Compound & Space group & Case & Theory & Remark & Result & experiment \\
\hline
ZnTiN$_2$ & I$\bar{4}$2d, tetragonal & - & DFT-PBEsol & - & cell volume per atom 11.8 A^3/atom & - \\
W$_3$Ag$_2$Ni & P4/mmm, tetragonal & on the lattice of W3Ir2Ni & DFT-r2SCAN & - & bulk elastic modulus 295 GPa & - \\
FeCu & P4/mmm, tetragonal & - & RPA@PBEsol & doubtful: it includes the strain energy of another functional's geometry & ΔE$_f$ 0.12 eV atom⁻¹ & FeCu (alloy, Fm-3m): formation enthalpy = 25.99 kJ/mol (DSC heat of decomposition into Fe and Cu) \\
Ga$_4$Al$_3$P$_2$As$_5$ & Imm2, orthorhombic & at 1 GPa & DFT-HSE06 & - & cell volume per atom 21.8 A^3/atom & - \\